Simulation summary

compound	symmetry	case	functional	remark	net magnetic moment μ [μB/atom]	measured
ilmenite-type NaMnCl3	-	-3% biaxial strain in the (11-20) plane	LDA	-	1.00	-
CaVZnF6	P312	+1.2% biaxial strain in the (0001) plane	GGA-PBEsol	-	0.33	-
RbOsF6	R-3	-	MS0	-	0.38	-
MgCuZn3O5	Imm2	-	SOGGA	-	0.10	-
CoCuAl2	P4/mmm	-	LDA	-	0.00	-
Mg3Mn3Se4Te2	P3m1	+1% biaxial strain in the (0001) plane	v2-sregTM	not the ground state	1.25	-
Y2TiIn2	Immm	-	r²SCAN	doubtful: two programs disagree under PBEsol	0.44	-
Ni4N	Pm-3m	-2.4% biaxial strain in the (001) plane, other dimensions held	GGA-PBEsol	-	0.24	-
Ag2FeBr4	Cmmm	-	WC	-	0.57	-
W2CrSi2C5	P3m1	on the lattice of W2HfSi2C5	GGA-PBEsol	-	0.14	-
RuPt3Ni2	P3m1	-	r2SCAN+SOC	-	0.40	-
PtNi5	P-6m2	+0.75% biaxial strain in the (0001) plane	LDA	-	0.56	-
CaFeOS	P21	+1.2% biaxial strain in the (100) plane	GGA-PBEsol	-	0.00	-
BeMn3Te4	Cm	-	GGA-PBEsol	-	0.00	-
NiPt2Fe	P4/mmm	-	HSE	-	1.41	-
HfRuVSi2	I-4m2	-	HISS	-	0.37	-
scheelite-type ErVO4	-	-	PBEsol+SOC	-	0.48	-
hexagonal Co3N	-	-	LDA	-	0.67	-
Na3CrH6	R-3	-	HSE	-	0.30	-
Ca2RuZnO6	I4/m	on the lattice of Sr2RuZnO6	r²SCAN	-	0.20	-
WVS3Se	P3m1	+1% biaxial strain in the (0001) plane	GGA-PBEsol	-	0.12	-
ordered Co2Ge0.5Si0.5	P4/mmm	on the lattice of Pt4GeSi	HSE	doubtful: the cell isn't fully relaxed	1.18	-
Mn4S3Se	Cm	on the lattice of Cd4S3Se	r2SCAN+rVV10	-	2.50	-
CoRuPd2Si2	P-4m2	-	r²SCAN	-	0.34	-
AlB2-type CrB2	-	+1.5% biaxial strain in the (11-20) plane	HSE	-	0.79	-
K2MnCl4Br2	I4/mmm	-1.2% biaxial strain in the (001) plane	r2SCAN+rVV10	-	0.33	-
Sr2ZrMnO6	Fm-3m	-	AM05+U+SOC	not the ground state	0.30	-
Ba2ErPO6	Fm-3m	-	HSE	-	0.30	-
ilmenite TiNiO3	R-3	-	GGA-PBEsol	not the ground state	0.40	saturation moment per atom 0.446 μB (in a saturating field, 1.5 K, pulsed-field magnetisation)
Cu3AlNi2O6	C2/m	-	HSE03	-	0.17	-
CoBi2O6	P-31m	-	r²SCAN	doubtful: two programs disagree under PBEsol	0.34	-
Ta3Ti2CN4	P3m1	-	SCAN	-	0.16	-